{"formula": "VTeI", "sg": "I-4m2", "xc": "DFT (r2SCAN)", "compression modulus [GPa]": 29}
{"formula": "LiInS2 (lithium indium sulfide)", "sg": "Pna2_1", "xc": "r²SCAN+rVV10", "compression modulus [GPa]": 42}
{"formula": "cochromite (cobalt chromite)", "xc": "r²SCAN+U", "compression modulus [GPa]": 198, "experimental value": "bulk modulus 209 GPa (powder, synchrotron XRD in diamond anvil cell)"}
{"formula": "TiGe2O6", "sg": "C2/c", "xc": "r²SCAN+U", "compression modulus [GPa]": 96}
{"formula": "Al5S8", "sg": "F-43m", "xc": "r²SCAN+rVV10", "compression modulus [GPa]": 74}
{"formula": "Hf2ZrN4", "sg": "Pnma", "xc": "DFT (r2SCAN)", "compression modulus [GPa]": 216}
{"formula": "Ba3Nb5O15", "sg": "P4/mbm", "xc": "DFT (r2SCAN)", "compression modulus [GPa]": 171}
{"formula": "Cu2Ni3Se8", "sg": "C2/m", "xc": "DFT (r2SCAN)", "compression modulus [GPa]": 75}
{"formula": "SrRh4Sb2", "sg": "P4_2/mnm", "xc": "r²SCAN+rVV10", "compression modulus [GPa]": 146}
{"formula": "GdSnTe", "sg": "P4/nmm", "xc": "r²SCAN+rVV10", "compression modulus [GPa]": 59}
{"formula": "LiTaO3 (lithium tantalate)", "sg": "Pnma", "xc": "DFT (r2SCAN)", "compression modulus [GPa]": 88, "experimental value": "LiTaO3 (trigonal, R3c): bulk modulus 126.36 GPa (298 K, Hill average of measured adiabatic single-crystal elastic constants)"}
{"formula": "Ag2ZnSiSe2S2", "sg": "C2", "xc": "DFT (r2SCAN)", "compression modulus [GPa]": 62}
{"formula": "Cu2InAlS4", "sg": "I-42m", "xc": "DFT (r2SCAN)", "compression modulus [GPa]": 81}
{"formula": "Cu4FeGe2S7", "sg": "C2", "xc": "DFT (r2SCAN)", "compression modulus [GPa]": 83}
{"formula": "Sr2Zn7Al", "sg": "P-4m2", "xc": "DFT (r2SCAN)", "compression modulus [GPa]": 57}
{"formula": "Y2Ni3Rh", "sg": "R-3m", "xc": "DFT (r2SCAN)", "compression modulus [GPa]": 138}
{"formula": "γ-yttrium pyrosilicate", "xc": "DFT (r2SCAN)", "compression modulus [GPa]": 144, "experimental value": "bulk modulus 112 GPa (γ, ceramic)"}
{"formula": "La4CoSn", "sg": "C2/m", "xc": "DFT-PBEsol", "compression modulus [GPa]": 43}
{"formula": "MgRhP", "sg": "P21/c", "xc": "r²SCAN+rVV10", "compression modulus [GPa]": 123}
{"formula": "LaAuSn", "sg": "P6_3mc", "xc": "r²SCAN+rVV10", "compression modulus [GPa]": 79}
{"formula": "Sc4ON3", "sg": "Cmmm", "xc": "DFT (r2SCAN)", "compression modulus [GPa]": 209}
{"formula": "SrIn2As2", "sg": "P63/mmc", "xc": "DFT (r2SCAN)", "compression modulus [GPa]": 50}
{"formula": "V6C2N", "sg": "P-31m", "xc": "DFT (r2SCAN)", "compression modulus [GPa]": 273}
{"formula": "Tm5Al2O2", "sg": "Imma", "xc": "DFT (r2SCAN)", "compression modulus [GPa]": 82}